Compound & Space group & Case & Functional & Remark & Result & measured \\
\hline
alpha-dysprosium sesquisulfide & - & - & HSEsol & - & average volume per atom 20.7 Å^3/atom & volume = 21.38 Å³/atom (diffraction) \\
α-As2Te3 & C2/m & - & vdW-DF2 & - & a-axis length 15.337 Å; b-axis lattice constant 4.233 Å; lattice parameter c 10.796 Å; unit cell parameter beta 96.61 degrees & a = 14.337, b = 4.015, c = 9.887 Å (powder diffraction, on the paper's own axes) \\
antifluorite diberyllium boride & - & - & DFT (PBE) & - & bulk modulus 147 GPa & bulk modulus = 124 GPa (298 K, adiabatic) \\
Rb2ZrF6 & P-3m1 & - & r2SCAN0 & without LO-TO splitting & top zone-centre optical mode 594 cm⁻¹ & - \\
lanthanum hexaboride & Pm-3m & - & RPBE & - & a-axis length 4.181 Å & a = 4.157 Å (cubic hexaboride, 300 K, powder XRD) \\
rutile chromium(IV) oxide & - & - & vdW-DF-cx & - & magnetization M 0.67 μB per atom & saturation moment per atom = 0.677 μB (0 K) \\
3C-SiC & F-43m & - & rVV10 & - & bulk modulus 206 GPa & bulk modulus = 224 GPa (β (cubic)) \\
BiMg2VO6 & Pnma & - & revPBE+D3 & - & static εr 13.2 & - \\
RbTi2(PO4)3 & R-3c & - & MS2 & - & average volume per atom 13.2 Å^3/atom & volume = 12.97 Å³/atom (295 K, diffraction) \\
brownmillerite dicalcium ferrite & - & - & optB88-vdW & - & average volume per atom 12.4 Å^3/atom & volume = 12.46 Å³/atom (300 K, diffraction) \\
O'3-sodium nickel dioxide & - & - & revTPSS & - & E_f -1.15 eV/atom & - \\
C15 LuRh2 & Fd-3m & - & DFT (PBE) & - & magnetization M 0.00 μB per atom & - \\
columbite-type nickel(II) niobate & - & - & PBE0 & - & calculated band gap 5.04 eV & band gap = 2.2 eV (columbite-type orthorhombic) \\
PtPb & P63/mmc & - & r2SCAN+D3 & - & average volume per atom 21.9 Å^3/atom & volume = 21.49 Å³/atom (diffraction) \\
C14 HfMn2 & - & - & vdW-DF3-opt2 & - & spin moment per Hf atom 0.07 Bohr magnetons; spin moment per Mn atom 0.89 Bohr magnetons & - \\
YCu2 & Imma & - & r2SCAN meta-GGA & - & E_f -0.25 eV/atom & - \\
covellite copper(II) sulphide & P63/mmc & - & revTPSS & without LO-TO splitting & top zone-centre optical mode 435 cm⁻¹ & CuS (P63/mmc): highest zone-centre phonon = 475 cm⁻¹ (film, Raman spectroscopy) \\
NaYbS2 & R-3m & - & r2SCANh & - & a-axis length 3.925 Å; lattice parameter c 19.641 Å & a = 3.901, c = 19.736 Å (293 K, diffraction) \\
In2BP3O12 & P63/m & - & HSE06 hybrid DFT & - & average volume per atom 12.8 Å^3/atom & volume = 12.42 Å³/atom (293 K, diffraction) \\
chromium gallium carbide & P63/mmc & - & vdW-DF-cx & - & bulk modulus 186 GPa & bulk modulus = 188 GPa (MAX phase) \\
potassium lead chloride & P21/c & - & revTPSS & it relaxed far from the starting structure & average volume per atom 27.9 Å^3/atom & volume = 27.44 Å³/atom (diffraction) \\
PGO & P3 & - & DFT (PBEsol) & - & average volume per atom 17.1 Å^3/atom & volume = 16.76 Å³/atom (diffraction) \\
orthorhombic iridium monosilicide & - & - & HSE06, corrected for spin-orbit coupling & - & E_f -0.83 eV/atom & formation enthalpy = -127.6 kJ/mol (powder, high-temperature mixing calorimetry) \\
Cs2ZnGe3Se8 & P212121 & - & optB88-vdW & - & a-axis length 7.632 Å; b-axis lattice constant 12.498 Å; lattice parameter c 17.916 Å & a = 7.576, b = 12.619, c = 17.654 Å (293 K, diffraction, on the paper's own axes) \\
livingstonite (HgSb4S8) & - & - & revPBE+D3 & - & static εr 70.1 & static permittivity = 27 (livingstonite, single crystal, in the basal plane, 295 K, at microwave frequency, natural crystal, microwave dielectric spectroscopy) \\
galena (lead monosulfide) & - & - & r2SCAN+rVV10 & - & static εr 193.0 & static permittivity = 175 (Lyddane-Sachs-Teller relation with measured phonon frequencies) \\
C15 GdRh2 & - & - & DFT (PBEsol) & - & average volume per atom 17.3 Å^3/atom & - \\
lanthanum(III) phosphate & P21/c & - & vdW-DF2 & - & E_f -3.21 eV/atom & formation enthalpy = -1994 kJ/mol, or -3.445 eV/atom (powder, 298 K, oxide melt solution calorimetry) \\
CsYZnSe3 & Cmcm & - & DFT (PBE) & - & average volume per atom 31.2 Å^3/atom & volume = 29.82 Å³/atom (153 K, diffraction) \\
Ga2Sn2S5 & Pna21 & - & r2SCAN meta-GGA & - & a-axis length 12.558 Å; b-axis lattice constant 6.325 Å; lattice parameter c 10.980 Å & a = 12.41, b = 6.22, c = 10.88 Å (diffraction, on the paper's own axes) \\
Heusler Fe2MnSi & - & r²SCAN-relaxed geometry & RPA & from α-Mn & E_f -0.21 eV/atom & - \\
full-Heusler Co2MnSi & - & - & BLYP & - & magnetization M 1.25 μB per atom & saturation moment per atom = 1.242 μB (L2_1 Heusler, 5 K, SQUID magnetometry) \\